DFT results

BaAl2Sn2 (space group P4/nmm), (100) surface, 10.1 Å film; rev-vdW-DF2; theoretical band gap: 0.00 eV
Co2Ni2GeSi3 (space group Fmm2), (110) surface, 8.8 Å film; HISS; theoretical band gap: 0.00 eV
monoclinic BrClITi (space group P21/m); rev-vdW-DF2 (remark: doubtful: the cell's symmetry or starting geometry may have kept it from a lower structure); theoretical band gap: 0.00 eV
orthorhombic ordered Zn0.5Cd0.5As2 (space group F222); HSE06; theoretical band gap: 1.08 eV
tetragonal AlRu2Sc3 (space group P4/mmm), (101) surface plane, 12.3 Å thick; PBEsol; theoretical band gap: 0.00 eV
orthorhombic ordered Sr0.5Ca1.5Ge (space group Pmc21), (110) surface plane, 12.8 Å thick; HSEsol+SOC; theoretical band gap: 0.52 eV
monoclinic ordered CuInSe1.5S0.5 (space group C2); r2SCAN+D3(BJ); theoretical band gap: 0.19 eV [experiment: CuInSe1.5S0.5 (alloy, I-42d): band gap = 1.0 eV (film, spray pyrolysis)]
trigonal Pb3S2Se4Sn3 (space group P-3m1); HSE06; theoretical band gap: 0.18 eV
VMo11 (space group Immm), (001) surface, 13.2 Å film; HSE06; theoretical band gap: 0.00 eV
Pt2GeBi (space group Pbcm); OFR2; theoretical band gap: 0.00 eV
tetragonal CoGe4Ni3Y2 (space group P-4m2); r2SCAN; theoretical band gap: 0.00 eV
MnFeCo4Ni4 (space group Pmm2); HSE06 (remark: doubtful: it relaxed to a cell whose proportions differ from the given one's by over 8%); theoretical band gap: 0.00 eV
Mo2C (space group Pbcn); HSE06; theoretical band gap: 0.00 eV [experiment: band gap = 0 eV (a metal, no gap)]
monoclinic BrCl3CsH2Rb (space group C2); SCAN+rVV10; theoretical band gap: 5.37 eV
CrCoP (space group Pnma), (010) surface, 5.2 Å film; r2SCAN; theoretical band gap: 0.00 eV
monoclinic Bi3O6Sc (space group P21/c), (010) surface plane, 6.2 Å thick; HSE12s; theoretical band gap: 3.34 eV